compound, symmetry, case, observed, functional, remark, calculated energy band gap [eV]
Sr₂CuO₂Br₂, "I4/mmm, no. 139", -, -, r²SCANh, -, 1.99
strontium tin selenide SrSn₂Se₄, "Fdd2, no. 43", after r2SCAN+rVV10 structural relaxation, -, HSE06, it relaxed far from the starting structure, 1.91
K₃B₆O₁₀Br, "R3m, no. 160", structure relaxed at the r²SCAN level, -, HSE06, -, 6.64
Ba2In2Se5, Pbca, on the r2SCAN+rVV10 structure, -, CAM-B3LYP, -, 4.93
rock-salt SrO, "Fm-3m, no. 225", -, band gap = 5.77 eV, optB88-vdW, -, 3.36
K₂Ce(PO₄)₂, "I4₁/amd, no. 141", structure relaxed at the r²SCAN level, K2Ce(PO4)2 (P21/c): band gap = 2.46 eV (optical absorption), r²SCANh, -, 2.70
AgAsSe2, R-3m, on the r2SCAN structure, "AgAsSe2 (rocksalt (B1), Fm-3m): band gap = 0.9 eV", r²SCAN0, -, 1.04
NaIn(TeO3)2, Pbca, on the r2SCAN structure, -, an optimally tuned hybrid with spin-orbit coupling, -, 5.08
famatinite-type Cu₃SbSe₄, -, -, band gap = 0.31 eV (298 K), OFR2, -, 0.00
LiBaB₉O₁₅, "R-3c, no. 167", structure relaxed at the r²SCAN level, -, DD-RSH-CAM with spin-orbit coupling, -, 10.35
CeRu4Sb12, Im-3, -, "optical gap = 0.05 eV (charge hybridization gap, metallic conduction, low temperature, optical conductivity)", PBE0, -, 0.00
rock-salt BaO, -, structure relaxed at the r²SCAN level, band gap = 4.0 eV (rocksalt), r²SCANh, -, 3.12
cesium yttrium zinc selenide CsYZnSe₃, "Cmcm, no. 63", after r2SCAN+rVV10 structural relaxation, "band gap = 2.41 eV ((010) face, optical)", HSE06 with spin-orbit coupling, -, 2.95
Pd(IO₃)₂, "Pbca, no. 61", after r2SCAN+rVV10 structural relaxation, -, r²SCANh, -, 2.36
potassium niobium oxide K₄Nb₆O₁₇, "Pna2₁, no. 33", structure relaxed at the r²SCAN level, band gap = 3.4 eV (layered structure), r²SCAN0, -, 5.40
Sr2Bi2O5, Pnma, on the r2SCAN structure, -, HISS, -, 3.57
cubic Rb₂SnBr₆, -, after r2SCAN+rVV10 structural relaxation, -, HSE06 with spin-orbit coupling, -, 2.13
Ag₅SbS₄, "Cmc2₁, no. 36", -, "band gap = 1.62 eV (stephanite, powder, diffuse reflectance spectroscopy)", BLYP, it relaxed far from the starting structure, 0.87
cadmium arsenide Cd₃As₂, "I4₁/acd, no. 142", -, "optical gap = 0.08 eV (5 K, infrared reflectivity)", LDA, -, 0.00
ThOS, P4/nmm, on the r2SCAN structure, "band gap = 2.22 eV (single crystal, single-crystal optical absorption)", LAK, -, 1.88
In(OH)₃, "R-3, no. 148", structure relaxed at the r²SCAN level, "In(OH)3 (cubic, Im-3): band gap = 4.99 eV (powder, UV-vis diffuse reflectance)", r²SCAN0, -, 5.75
P-phase NaNbO₃, "Pbcm, no. 57", -, band gap = 3.3 eV (perovskite), HSE06, -, 3.84
Tl₂CeP₂S₇, "P2₁/c, no. 14", -, -, LDA, -, 0.00
mullite-type Bi₂Ga₄O₉, -, -, band gap = 2.75 eV (powder), "HSE06, corrected for spin-orbit coupling", -, 4.17